Calculated properties

According to r2SCAN+rVV10, tin diiodide (Pnma) has a volumetric mass density of 4.97 g/cm^3, a signed distance to the hull of all other phases (positive above) of 18 meV/atom and a crystal binding energy relative to isolated atoms of 2.63 eV/atom. In the lab, SnI2 (C2/m) shows a density of 5.285 g/cm³ and a cohesive energy of 2.27 eV per atom (heats of formation).
At the r2SCAN meta-GGA level, Fe₇N (iron nitride) (C2/m) shows a mean atomic volume of 11.1 Å³/atom.
According to r2SCAN meta-GGA, CoSiP₃ (P2₁) has an enthalpy of formation of -0.29 eV/atom.
According to G0W0 with spin-orbit coupling, KAsS2 (Cc) has a calculated electronic band gap of 4.13 eV.
According to r2SCAN meta-GGA, vanadyl arsenate (P4/n) (remark: without LO-TO splitting) has a top zone-centre optical mode of 1034 cm⁻¹.
According to r2SCANh, KNa₂BP₂ (I4/mmm) has a mean atomic volume of 25.7 Å³/atom.
According to PBEsol, from the optical spectrum, ordered AgTe₀.₂₅S₁.₇₅ (R3) (wavelength: 633, thickness: 200) has a plasma frequency ω_p of the free electrons of 4.08 eV.
At the HSE06 hybrid DFT level, Ga₂SiF₆ (Fm-3m) shows a calculated electronic band gap of 5.38 eV.
According to r2SCAN meta-GGA, PbThSe (lead thorium selenide) (Cmcm) has a volumetric mass density of 10.08 g/cm^3, a signed distance to the hull of all other phases (positive above) of 150 meV/atom, a crystal binding energy relative to isolated atoms of 4.88 eV/atom and a density of states at the Fermi level of 0.24 per eV per atom.
According to r2SCAN meta-GGA, Ca₂ScNbO₆ (calcium scandium niobium oxide) (C2/m) has a static ε_r of 59.0.
At the r2SCAN meta-GGA level, Cd2ZnTeO6 (P21/c) shows a calculated electronic band gap of 1.73 eV.
At the evGW0 level, chalcopyrite NaPN₂ shows a calculated electronic band gap of 7.33 eV.
According to r2SCAN meta-GGA, Rb₂PbGeBr₆ (Pc) has an enthalpy of formation of -1.31 eV/atom.
At the G0W0@r2SCAN level, CdInGaTe₄ (cadmium indium gallium telluride) (I-4) (start: r²SCAN) shows a lowest direct QP gap from one-shot GW starting from r2SCAN of 1.56 eV and a ΔE_g (direct minus fundamental, G0W0 from r²SCAN) of 0.00 eV.
According to PBEsol, harmonic, beta-MoGe2 (I4/mmm) (element: Ge) has a lowest Γ-point optical phonon frequency (PBEsol, negative if imaginary) of 191 cm⁻¹, an ω_max(Γ) (PBEsol, no NAC) of 265 cm⁻¹, a PBEsol-calculated frequency of the lowest-lying cell-doubling phonon (negative for an unstable mode) of 132 cm⁻¹, a most negative phonon frequency (PBEsol, 0 if no imaginary modes) of 0 cm⁻¹, a highest phonon frequency calculated with PBEsol of 277 cm⁻¹ and a centroid of the PBEsol phonon density of states of 188 cm⁻¹.
According to r2SCAN+rVV10, GeClF (P2₁) has an ω_max(Γ) without LO-TO splitting of 435 cm⁻¹, a position of the strongest Raman peak between 120 and 400 cm⁻¹ of 295 cm⁻¹, a Raman efficiency of the most intense line between 120 and 400 cm⁻¹ of 540.4 10⁻⁹ per cm and steradian, a total Raman dS/dΩ (non-LO modes, 120–400 cm⁻¹) of 878.7 10⁻⁹ per cm and steradian and an integrated intensity of the strongest Raman peak between 120 and 400 cm⁻¹ relative to the whole spectrum of 39 %.
At the r2SCAN meta-GGA level, ThPtGe (thorium platinum germanide) (P6₃/mmc) shows a mean atomic volume of 21.9 Å³/atom.
According to r2SCAN meta-GGA, K2NiF4-type rubidium tetrafluorozincate has an electronic dielectric constant of 2.22.
At the r2SCAN meta-GGA level, Ba2ZnWO6 (Fm-3m) shows a high-frequency dielectric constant ε_∞ (r2SCAN) of 4.54.
According to HSE06 hybrid DFT, Zn2InN2F (I-4m2) has a calculated electronic band gap of 1.63 eV.
According to r2SCAN meta-GGA, ScMn₂B₄ (scandium manganese boride) (Immm) has an enthalpy of formation of -0.59 eV/atom.
At the r2SCAN meta-GGA level, Ni₃Bi₂Se₂ (nickel bismuth selenide) (C2/m) shows a mean atomic volume of 19.5 Å³/atom. When Ni3Bi2Se2 (C2/m) is measured, the volume is 19.37 Å³/atom (diffraction).
At the DFT (PBEsol) level, ScTiB₂Cl₂ (P3m1) shows a magnetic moment of 0.00 μB/atom.
According to r2SCAN meta-GGA, LiMg₂B₄ (lithium magnesium boride) (Immm) has a magnetic moment of 0.00 μB/atom.